{"compound": "F₆Li₂Nb", "space_group": "P3̄1m, no. 162", "method": "r2SCAN meta-GGA", "heat of formation [eV/atom]": -3.26}
{"compound": "Co₃N₄Ti₂Y", "space_group": "P2₁/m, no. 11", "method": "r2SCAN meta-GGA", "mass per unit volume [g/cm³]": 6.58, "energy relative to the most stable decomposition products [meV/atom]": 75, "atomisation energy per atom [eV/atom]": 5.81, "electronic density of states at the Fermi level N(E_F) [per eV per atom]": 0.34}
{"compound": "FeCN₃H₆S₂", "space_group": "P1̄, no. 2", "method": "HSE06 hybrid DFT", "theoretical direct gap E_g^dir [eV]": 3.06}
{"compound": "ZrAg3Si", "space_group": "Cmcm", "method": "r2SCAN meta-GGA", "volume per atom [A^3/atom]": 17.9}
{"compound": "CLi₃MgO₇P", "space_group": "P1̄, no. 2", "method": "HSE06 hybrid DFT", "volume per atom [A^3/atom]": 10.1}
{"compound": "CoMo", "space_group": "Cmme, no. 67", "method": "r2SCAN meta-GGA", "mass per unit volume [g/cm³]": 9.48, "energy relative to the most stable decomposition products [meV/atom]": 172, "atomisation energy per atom [eV/atom]": 5.01, "electronic density of states at the Fermi level N(E_F) [per eV per atom]": 0.96}
{"compound": "C₂MoTi", "space_group": "P6₃/mmc, no. 194", "method": "r2SCAN meta-GGA", "mass per unit volume [g/cm³]": 6.91, "energy relative to the most stable decomposition products [meV/atom]": -5, "atomisation energy per atom [eV/atom]": 7.01, "electronic density of states at the Fermi level N(E_F) [per eV per atom]": 0.08}
{"compound": "Fe₉Sn", "space_group": "P1̄, no. 2", "method": "r2SCAN meta-GGA", "heat of formation [eV/atom]": 0.02}
{"compound": "CuO₂V", "space_group": "R3̄m, no. 166", "method": "r2SCAN+rVV10", "bulk elastic modulus [GPa]": 171}
{"compound": "Ruddlesden-Popper strontium orthotitanate", "space_group": "I4/mmm, no. 139", "method": "PBE0", "theoretical band-gap energy [eV]": 4.32, "expt.": "optical gap = 3.46 eV (from a Tauc plot for an indirect gap, at an unstated temperature, by diffuse reflectance, on a powder)"}
{"compound": "Sc2IrO5", "space_group": "P1", "method": "r2SCAN meta-GGA", "heat of formation [eV/atom]": -2.67}
{"compound": "Cu₂HfMnS₄", "space_group": "P2₁/m, no. 11", "method": "r2SCAN+rVV10", "largest site-resolved magnetic moment [Bohr magnetons]": 3.98, "magnetization [T]": 0.00, "energy change from FM to the most stable non-FM ordering [meV per magnetic atom]": -195}